Cs2 P2 Si1 (Ibam, no. 72)
functional: HSE
formation energy: -0.5 eV/atom

Co3 Zn1 (P4/mmm, no. 123)
functional: GGA-PBEsol
longitudinal speed of sound in a polycrystal: 5.810 km/s
transverse speed of sound in a polycrystal: 3.053 km/s
elastic Debye temperature: 457.5 K

CdTe (R3m)
functional: LDA
volume: 34 Å³/atom
experimental value: CdTe (F-43m): volume 34.01 Å³/atom (diffraction)

C1 Ge5 Si2 (Cmm2, no. 35), P = 12 GPa
functional: PET-OMat-S (machine-learned potential)
volume: 17 Å³/atom

Cu2 Fe1 Pt1 (P4mm, no. 99), keeping the FeNiCu2 lattice
functional: r²SCAN
remark: without LO-TO splitting
highest zone-center phonon frequency: 317 cm-1

O8 Si3 Ti1 (Cmmm, no. 65)
functional: HSE
theoretical smallest direct gap: 3.589 eV

Ga2 La1 Sc1 (P4/mmm, no. 123)
functional: HSE
density of states within about 0.2 eV of the Fermi level: 0.448 states/eV per atom
mean Fermi velocity: 5.019 10⁵ m/s
shear modulus (Hill average): 39.08 GPa
Young's modulus (Hill average): 98.21 GPa
elastic constant C11: 89.38 GPa
elastic constant C12: 58.55 GPa

Ba1 Cl2 N6 Sr1 (Pm, no. 6)
functional: GGA-PBEsol
transverse speed of sound in a polycrystal: 2.442 km/s
elastic Debye temperature: 311.3 K

Ge1 Si1 (Amm2, no. 38), applied [100]–[001] shear of +3%
functional: HSE
mean distance to the nearest neighbour: 2.385 Å
shortest distance from Si to its first shell of neighbours: 2.369 Å
longest distance from Si to its first shell of neighbours: 2.422 Å

Al5 As1 Nb3 (C2, no. 5)
functional: LDA
volume: 16 Å³/atom

Co2 Ge1 Sn3 (Pn-3m, no. 224)
functional: LDA
density of states within about 0.4 eV of the Fermi level: 0.610 states/eV per atom
energy of mixing from CoSn2 and CoGe2 in the Fm-3m structure: 45.54 meV/atom

Ca2Al3GaTe8 (Pm)
functional: r²SCAN
mean distance from Al to its 4 nearest neighbours: 2.636 Å
mean distance from Ga to its 4 nearest neighbours: 2.640 Å

Au1 In1 La1 Sr1 (F-43m, no. 216)
functional: GGA-PBEsol
density of states within about 0.2 eV of the Fermi level: 0.728 states/eV per atom
mean Fermi velocity: 4.361 10⁵ m/s
shear modulus (Hill average): 17.41 GPa
Young's modulus (Hill average): 46.88 GPa
elastic constant C11: 64.86 GPa
elastic constant C12: 44.01 GPa

Ba3 Ca1 Se4 (Pm-3m, no. 221)
functional: GGA-PBEsol
formation energy: -2.0 eV/atom

Mo (molybdenum) (Im-3m, no. 229), -1.6% (110) biaxial strain
functional: PET-OMAD-S (machine-learned potential)
energy relative to the unstrained cell: 9.109 meV/atom
mean in-plane stress, positive in tension: -6.202 GPa

Mo1 Nb7 W4 (I4/mmm, no. 139), keeping the Ta4Nb7Mo lattice
functional: SevenNet-l3i5 (machine-learned potential)
lowest optical phonon at the zone centre (negative if imaginary): 60.99 cm⁻¹